Computed values

Compound	Symmetry	Case	Method	Remark	Result	experiment
ordered In₀.₇₅Ga₀.₂₅Se	Pm	2D sheet, 2-layer	HSE03	doubtful	electron affinity 4.40 eV	-
2H-SSeW	-	-	DFT-r2SCAN	-	theoretical smallest direct gap 1.770 eV	SSeW (alloy, P63/mmc): optical gap 1.77 eV (1 layer, micro-photoluminescence peak)
ordered Si₀.₃₇₅Ge₀.₆₂₅	P4̄3m	neutral silicon on the germanium site (Si_Ge) (next to 4 Ge), supercell of 32 atoms, under germanium-rich conditions	DFT-PBE	-	formation energy -0.02 eV	-
Cu₂O	Pn3̄m	-	DFT-PBE	-	volume 13.4 Å³ per atom	volume 12.97 Å³/atom (diffraction)
ordered InP₀.₂As₀.₈	R3m	(112̄0) surface plane, t_film = 4.3 Å	DFT-r2SCAN	-	electron affinity 3.48 eV	-
Al₄CuTi	Amm2	-	AM05	-	theoretical band gap 0.00 eV	-
Au₂Ga₃Tl	Fmm2	-	PBE+D3(BJ)	doubtful: it includes the strain energy of another functional's geometry	energy of mixing from AuTl2 and AuGa2 in the I4/mcm structure 46.94 meV/atom	-
Ag2S	Cmcm	under -1% of biaxial strain in the (001) plane	DFT-PBEsol	-	lattice constant a 4.620 Å; lattice constant b 6.851 Å; lattice constant c 7.313 Å	-
ordered In₀.₅Ga₀.₅Se₀.₅Te₀.₅	P3m1	substitutional phosphorus on the tellurium site (P_Te) (next to 3 In), x_P = 25%	DFT-HSE06	doubtful: the step to a band edge, which was taken from another method's bands, may not hold here	theoretical gap between filled and empty levels 0.000 eV	-
Al₂Zn	Immm	(001) surface plane, t_film = 8.5 Å	DFT-PBEsol	-	mean distance to the nearest neighbour 2.723 Å; distance between the film's outermost nuclei 6.826 Å; shortest distance between two atoms 2.723 Å	-
MoSSe₃Ta	P3m1	neutral vacancy on the selenium sublattice (V_Se) (site 1 of 3), 24-site supercell, all Δμ = 0 relative to the elemental phases	PBE+D3(BJ)	-	formation energy 3.31 eV	-
B₃In₂N₅	Imm2	substitutional carbon on the nitrogen site (C_N) (site 1 of 3), x_C = 20%	mBJ	-	theoretical widest gap near the Fermi level 1.461 eV; theoretical gap between filled and empty levels 0.000 eV	-